Calculated properties

formula & symmetry & case & theory & remark & result & experiment \\
\hline
Li₃Ag₃PAs & P3m1 & at 20 GPa & DFT-PBEsol & - & D(E) averaged from about 0.2 eV below to about 0.2 eV above E_F 0.085 states/eV per atom & - \\
FeSi & F-43m & - & AM05 & - & D(E) averaged from about 0.2 eV below to about 0.2 eV above E_F 1.535 states/eV per atom; mean Fermi speed 1.960 10⁵ m/s; DOS spin polarization near E_F -67.96 %; largest on-site spin moment 1.065 μ_B & - \\
Cs₂CdS₂O₆ & R3̄m & - & DFT-PBE & - & atomic volume 19 Å^3/atom & - \\
cesium zinc chloride (Cs₄ZnCl₆) & Im3̄m & under uniaxial strain of +1.5% in the [001] direction & HSE06@PBE & - & theoretical smallest valence-to-conduction band gap at the same k-point 5.340 eV & - \\
Cs2Sn2Cl3Br3 & Cm & on the lattice of Cs2Ge2Cl3Br3 & DFT (LDA) & - & mean nearest-neighbor separation 2.831 Å; ⟨d_NN⟩ (Sn site, 6-fold coordination) 2.644 Å & - \\
ordered Ta₀.₅Nb₀.₅Si₂ & P2 & - & revPBE & doubtful: it includes the strain energy of another functional's geometry & formation energy -0.5 eV atom⁻¹ & - \\
karrooite (magnesium dititanate) & Cmcm & +4.5% shear, axes [010] and [001] & DFT-PBEsol & - & mean nearest-neighbor separation 1.880 Å; minimum distance from O to its nearest neighbors 1.803 Å; d_max from O to its first coordination shell 2.258 Å & - \\
ordered TiGe₀.₅Si₁.₅ & P2/c & biaxial ε_∥ = +2%, (001) plane & DFT-r2SCAN & - & D(E) averaged from about 0.4 eV below to about 0.4 eV above E_F 0.342 states/eV per atom; E_strain 10.01 meV atom⁻¹; mean biaxial stress (tension positive) 5.375 GPa & - \\
sodium titanium molybdenum oxide (Na₂TiMoO₆) & R3 & - & rev-vdW-DF2 & - & theoretical smallest valence-to-conduction band gap at the same k-point 2.094 eV & - \\
Cd₂TiGeO₆ & R3 & biaxial ε_∥ = -1%, (0001) plane & DFT-PBE & - & E_strain 2.632 meV atom⁻¹; mean biaxial stress (tension positive) -3.333 GPa & - \\
ordered CdS₀.₅Te₀.₅ & P4/mmm & - & DFT-r2SCAN & - & formation energy -0.5 eV atom⁻¹ & - \\
Ti₂Ni₂GeSi & P2₁/m & +1% biaxial strain parallel to (010), zero out-of-plane strain & DFT-PBEsol & - & theoretical band gap 0.0 eV & - \\
HfNb4C5 & R-3m & - & PET-OMat-S (machine-learned potential) & - & atomic volume 12 Å^3/atom & - \\
Y-Hg compound YHg & Fm3̄m & - & DFT-PBEsol & - & atomic volume 28 Å^3/atom & YHg (Pm-3m): volume 24.96 Å³/atom (diffraction) \\
WMoS2Se2 & P3m1 & -2% biaxial strain in the (0001) plane & PET-OMat-S+D3(BJ) (machine-learned potential) & - & lowest zone-center optical phonon frequency (negative if imaginary) 15.88 cm-1 & - \\
magnesium zinc oxide (Mg₂ZnO₃) & P3̄m1 & under uniaxial strain of +1% in the [0001] direction & GW (G0W0@PBE) & - & theoretical band gap 4.8 eV & - \\
titanium molybdenum silicide (Ti₃MoSi₄) & Pmmm & - & DFT (LDA) & - & formation energy -0.5 eV atom⁻¹ & - \\
K₄Na₄SiGe₃As₈ & C2 & biaxial ε_∥ = -2.4%, (001) plane & DFT-PBE & doubtful & hole effective mass (harmonic mean over directions) 1.202 m₀ & - \\
Al₂NP & R3m & under uniaxial strain of -2% in the [11̄00] direction & DFT-PBEsol & - & unit cell dimension a 3.403 Å; cell parameter along the c axis 17.47 Å; density ρ 2.774 g cm⁻³; mean nearest-neighbor separation 2.018 Å; minimum distance from P to its nearest neighbors 2.246 Å; d_max from P to its first coordination shell 2.342 Å & - \\
Ga2ScAlO6 & P4/mmm & - & DFT-PBEsol & - & atomic volume 11 Å^3/atom & - \\
B2 BePd & Pm3̄m & - & PW91 & - & atomic volume 11 Å^3/atom & volume 11.13 Å³/atom (diffraction) \\
NbSTe & - & 2D sheet, in the PtSTe lattice & DFT-r2SCAN & - & D(E) averaged from about 0.2 eV below to about 0.2 eV above E_F 1.175 states/eV per atom & - \\
antifluorite dimagnesium plumbide & - & +2% strain along [110], no Poisson relaxation & PET-OMat-S (machine-learned potential) & without LO-TO splitting & ω_max(Γ) 190 cm-1 & - \\
Zn4SSe3 & R3m & - & MACE-MPA-0+D3(BJ) (machine-learned potential) & - & formation energy -0.7 eV atom⁻¹ & - \\
Mn2NiS2Se & P3m1 & - & DFT-PBEsol & doubtful & unit cell dimension a 3.492 Å; cell parameter along the c axis 8.559 Å; density ρ 5.725 g cm⁻³; mean nearest-neighbor separation 2.407 Å; minimum distance from Ni to its nearest neighbors 2.275 Å; d_max from Ni to its first coordination shell 2.275 Å & - \\
ordered Sn₀.₅Ge₀.₅O₂ & P2₁/c & biaxial ε_∥ = -1%, (001) plane & vdW-DF2 & - & E_strain 1.648 meV atom⁻¹; mean biaxial stress (tension positive) -2.216 GPa & - \\
monoclinic aluminum orthoniobate & - & -4.5% biaxial strain parallel to (001), zero out-of-plane strain & DFT-PBE & - & lowest zone-center optical phonon frequency (negative if imaginary) 133.1 cm-1 & - \\
titanium(IV) oxide (TiO₂) & P3₂21 & - & DFT-r2SCAN & - & atomic volume 20 Å^3/atom & TiO2 (P42/mnm): volume 10.41 Å³/atom (diffraction) \\
Pb₄S₂SeTe & Pm & - & DFT (LDA) & - & theoretical band gap 0.5 eV & - \\
NbWTi2O8 & Cm & +1% biaxial strain in the (001) plane, other dimensions held & DFT-PBEsol & - & D(E) averaged from about 0.4 eV below to about 0.4 eV above E_F 0.246 states/eV per atom; E_strain 3.549 meV atom⁻¹; mean biaxial stress (tension positive) 4.510 GPa & - \\
elemental sulfur (S) & P3₁21 & - & GW (G0W0@PBEsol) & - & theoretical band gap 3.0 eV & S (Fddd): band gap 2.6 eV (300 K) \\
ZrSi₂O₆ & C2 & - & DFT-PBEsol & - & density ρ 2.889 g cm⁻³; mean nearest-neighbor separation 1.658 Å; unit cell dimension a 9.897 Å; unit cell dimension b 4.886 Å; cell parameter along the c axis 5.791 Å; conventional unit-cell parameter β 92.22 ° & - \\